Calculations on the (100) surface of defect chalcopyrite HgGa2S4 [I-4] (ending in half a plane of S over half a plane of S and HgGa2, from the bulk band edges) with DFT (r2SCAN) yield an electron affinity of 5.1 eV.

Calculations on Ca4 O9 V2(0001) [P-3c1, #165] (Ca termination above 3 O, from the bulk band edges) with hybrid DFT (HSE06) yield an electron affinity of 0.9 eV.

With hybrid DFT (HSE06), we obtain for ordered CaSe0.8S0.2(001) [Immm, #71] (half a layer of CaSe termination above CaS, from the bulk band edges) an electron affinity of 2.3 eV.

Calculations on ordered BeTe0.6Se0.4(001) [I-4m2, #119] (half a layer of Be termination above Se, Be and Te, from the bulk band edges) with DFT (r2SCAN) yield an electron affinity of 3.1 eV.

Calculations on Ca1 Si1 Sr1(100) [Pnma, #62] (Sr termination above Ca, from the bulk band edges) with hybrid DFT (HSE06) yield an electron affinity of 1.5 eV.

With r2SCAN+U, we obtain for Fe4 O11 Sr4(021) [Cmmm, #65] (O termination above Fe4O5, from the bulk band edges) an electron affinity of 5.4 eV.

Calculations on the (001) surface of BaIn2P2 [P21/m] (ending in Ba over In, from the bulk band edges) with r2SCAN+rVV10 yield an electron affinity of 2.8 eV.

Calculations on the (001) surface of C24H24Cl6Cu2N4O8 [P-1] (ending in Cl (out of CCl) over Cl, C, 2 H, Cl (out of CCl), H, C (out of CH), OH, C, CuO2H2 (out of CuO2H3) and O, from the bulk band edges) with hybrid DFT (HSE06) yield an electron affinity of 3.8 eV.

With r2SCAN+rVV10, we obtain for Cd2 Te3 Zn1(010) [Cc, #9] (CdZnTe2 termination above Te, from the bulk band edges) an electron affinity of 4.1 eV.

Calculations on the (101) surface of Ba2TeF2 [I4/mmm] (ending in half a plane of Te over F, from the bulk band edges) with r2SCAN+rVV10 yield an electron affinity of 2.6 eV.

With hybrid DFT (HSE06), we obtain for Ag1 Ga1 Mg2 Se4(110) [I-42m, #121] (Se termination above 2 Mg, from the bulk band edges) an electron affinity of 3.9 eV.

With hybrid DFT (HSE06), we obtain for inverse spinel nickel gallate(110) [P4_122, #91] (half a layer of Ga termination above NiGaO4, Ga, NiGaO4, Ga, NiGaO4 and Ga, from the bulk band edges) an electron affinity of 3.2 eV.

With hybrid DFT (HSE06), we obtain for the (100) surface of CsCl-type CsI [Pm-3m] (ending in half a plane of Cs over I, from the bulk band edges) an electron affinity of -0.9 eV. When CsI (Pm-3m) is measured, the electron affinity is 0.1 eV.

With hybrid DFT (HSE06), we obtain for ordered Ba0.5Sr0.5ZnOSe(11-20) [P3m1, #156] (BaSrZn2O2Se2 termination above BaSrZn2O2Se2, from the bulk band edges) an electron affinity of 1.8 eV.

With hybrid DFT (HSE06), we obtain for the (10-14) surface of AgInS2 [R-3m] (ending in AgInS2 over AgInS2, from the bulk band edges) an electron affinity of 4.7 eV.

With r2SCAN+U, we obtain for Mn2 Na3 O6 Sb1(10-1) [C2/m, #12] (O termination above Na3Mn2SbO4, from the bulk band edges) an electron affinity of 2.2 eV.

Calculations on Cu1 Ga1 Se1 Te1(110) [Cc, #9] (Te termination above Ga, from the bulk band edges) with hybrid DFT (HSE06) yield an electron affinity of 3.9 eV.

With hybrid DFT (HSE06), we obtain for strontium gallate(010) [P2_1/c, #14] (O termination above 2 O, from the bulk band edges) an electron affinity of 3.3 eV.

Calculations on the (111) surface of Y2TiVO6 [P21/c] (ending in 3 O over O, from the bulk band edges) with r2SCAN+U yield an electron affinity of 3.0 eV.

With hybrid DFT (HSE06), we obtain for CH3O3PPb(10-10) [R-3, #148] (H (out of H2O) termination above H, HC (out of H3CPO), H, H, CO, O (out of HO), H2P (out of H2CP), Pb, O, HO (out of H2O) and CO, from the bulk band edges) an electron affinity of 1.5 eV.

Calculations on ordered Hg0.5Cd0.5Te(010) [Pmn2_1, #31] (HgTe termination above HgTe, from the bulk band edges) with hybrid DFT (HSE06) yield an electron affinity of 4.7 eV.

Calculations on As2 Ba2 Mg1(010) [Cmc2_1, #36] (Ba termination above As, from the bulk band edges) with r2SCAN+rVV10 yield an electron affinity of 1.8 eV.

With r2SCAN+rVV10, we obtain for monoclinic potassium hexachlorostannate(011) (KCl termination above 4 Cl, from the bulk band edges) an electron affinity of 4.2 eV.

Calculations on Ag2 O4 Si1 Zn1(011) [Pc, #7] (half a layer of Ag termination above ZnO, from the bulk band edges) with hybrid DFT (HSE06) yield an electron affinity of 5.0 eV.

Calculations on ordered In0.5Al0.5N(110) [I-42d, #122] (N termination above InAl, from the bulk band edges) with DFT (r2SCAN) yield an electron affinity of 4.0 eV.

Calculations on β-tin selenide(010) [Cmcm, #63] (Sn termination above Se, from the bulk band edges) with r2SCAN+rVV10 yield an electron affinity of 4.0 eV. When SnSe (orthorhombic (GeS-type, Pnma)) is measured, the electron affinity is 4.03 eV ((100) face, photoemission plus optical absorption).

Calculations on weberite-type Ag2ZnAlF7(001) (F termination above 2 F, from the bulk band edges) with hybrid DFT (HSE06) yield an electron affinity of 4.3 eV.

Calculations on trirutile iron tellurate(001) (FeO2 termination above TeO2, from the bulk band edges) with hybrid DFT (HSE06) yield an electron affinity of 3.8 eV.

With hybrid DFT (HSE06), we obtain for ordered In0.125Ga0.875N(001) [Cm, #8] (InGaN2 termination above Ga2N2, from the bulk band edges) an electron affinity of 3.0 eV.

With r2SCAN+rVV10, we obtain for arsenic triselenide(001) [C2/m, #12] (As termination above Se, from the bulk band edges) an electron affinity of 4.2 eV.

With r2SCAN+U, we obtain for F6 Ni1 Sn1(10-11) [R-3, #148] (half a layer of Ni termination above F, from the bulk band edges) an electron affinity of 5.0 eV.

With DFT (r2SCAN), we obtain for ordered CuBSe0.5S1.5(20-1) [C2, #5] (Cu termination above S, from the bulk band edges) an electron affinity of 3.0 eV.